DFT results

[r²SCAN+rVV10] Ta₃Ni₇ [P-1, #2], (11-1) facet, treated as non-magnetic: surface energy = 3.19 J/m²
[r2SCAN] Ho2Hf2O7 [Fd-3m] (remark: 4f moments left out): total magnetic moment per atom = 0.00 Bohr magnetons per atom
[r2SCAN] TaRh₆In₅ [Cmmm, #65]: formation enthalpy = -0.53 eV per atom
[HSE06+D3] Li₂ZnGeTe₄ [I-4, #82]: formation enthalpy = -0.58 eV per atom
[Boltzmann equation in the hybrid HSE06] SrAg₂GeS₄ [I222, #23]: mean relative phonon linewidth at 300 K (HSE06) = 13.1 %
[HSE06] Y₃BiS₆ [P2₁/m, #11]: calculated band gap = 2.65 eV
[the Boltzmann equation for a metal (r²SCAN, scaled by Ziman's formula, with PBEsol's spin-orbit correction)] Ti2ReB2 [P4/mbm]: r2SCAN Ziman electron-phonon resistivity at 77 K, SOC-corrected where applicable = 0.64 uOhm cm
[PBE0] AlAsO₃ [Pnma, #62]: total magnetic moment per atom = 0.00 Bohr magnetons per atom
[r2SCAN] YCoGa₃Ge [Cmcm, #63], (112) facet, treated as non-magnetic: work function = 4.14 eV
[Boltzmann equation in PET-MAD, on a structure that the potential relaxed and DFT didn't] LaSeF [P6₃/mmc, #194], temperature: 300: κ_C/(κ_P + κ_C) at 300 K (phonon BTE, ML potential) = 2.13 %, relative weight of the four-phonon channel in the scattering of phonons that carry heat, from MLIP-based Boltzmann transport at 300 K = 16.3 %, phonon MFP at 50% of cumulative κ_L at 300 K from the Boltzmann transport equation with an MLIP = 14.7 nm, κ_L along a at 300 K (MLIP, BTE) = 4.38 W m⁻¹ K⁻¹, MLIP-BTE κ_l ∥ b at 300 K = 4.38 W m⁻¹ K⁻¹, c-axis phonon thermal conductivity κ_ph at T = 300 K (Boltzmann transport equation, MLFF) = 3.74 W m⁻¹ K⁻¹
[HSE06] Cs₂MnS₂ [Ibam, #72]: calculated minimum direct band gap = 3.61 eV
[r2SCAN] SrPbGeO₄ [P2₁2₁2₁, #19], (011) facet: surface energy = 0.62 J/m²
[r²SCAN+U] geikielite (MgTiO₃) [R-3, #148]: volume per atom = 10.3 A^3/atom; vs observed: volume = 10.26 Å³/atom (diffraction)
[r2SCAN] NiWO₄ [P2₁/c, #14]: shear modulus = 95 GPa, Young's modulus = 245 GPa
[HSE06] In₂Te₂Se [Cc, #9]: calculated minimum direct band gap = 1.69 eV
[r²SCAN+U] CuNiGeO₄ [Imma, #74]: total magnetic moment per atom = 0.00 Bohr magnetons per atom
[r2SCAN] Y₂Ni₃In₅ [Cmc2₁, #36]: volume per atom = 19.7 A^3/atom
[HSE06] alpha-Ca₂SiO₄ [P-3m1, #164]: aa component of the lattice thermal conductivity tensor at 300 K (phonon Boltzmann equation, DFT-HSE06) = 2.79 W m⁻¹ K⁻¹, lattice thermal conductivity along the b axis at 300 K from the Boltzmann transport equation with HSE06 = 2.79 W m⁻¹ K⁻¹, phonon thermal conductivity along c at 300 K from Boltzmann transport calculations with the HSE06 hybrid functional = 6.17 W m⁻¹ K⁻¹, phonon mean free path at 50% cumulative lattice thermal conductivity at 300 K (BTE, HSE06) = 8.0 nm, mean phonon thermal conductivity κ_ph at 300 K for isotopically pure material (Boltzmann transport, HSE06) = 3.98 W m⁻¹ K⁻¹, τ_4ph⁻¹/τ_tot⁻¹ for heat-carrying phonons at T = 300 K (HSE06, Boltzmann equation) = 14.7 %
[r²SCAN+U] Ba₂SnSi₂O₈ [P4bm, #100]: calculated minimum direct band gap = 3.64 eV
[r²SCAN+rVV10] GdNiSi₃ [Cmmm, #65]: maximum local magnetic moment = 7.07 μB, spontaneous magnetization = 0.00 T, spin polarization ratio at the Fermi energy (absolute value) = 0.00 %, ferromagnetic stabilization energy relative to the lowest competing magnetic order = -9 meV per magnetic atom
[r²SCAN+rVV10] La₃Mg₇In₄ [C2/m, #12], (20-1) facet: surface energy = 1.01 J/m²
[Boltzmann equation in r²SCAN+U] MgFeGaO₄ [Imma, #74]: coherence fraction κ_C/κ_L at 300 K (r2SCAN+U, BTE) = 2.45 %, mean relative phonon linewidth at 300 K (BTE, r2SCAN+U) = 1.60 %
[r²SCAN+rVV10] Sr₂CoO₃ [Immm, #71]: calculated band gap = 0.00 eV
[r2SCAN] B2 YAu [Pm-3m, #221]: theoretical density = 10.30 g/cm³, formation energy ΔE_cp relative to the most competing phases = 41 meV per atom, cohesive energy of the solid = 4.69 eV per atom, DOS at the Fermi level = 0.51 per eV per atom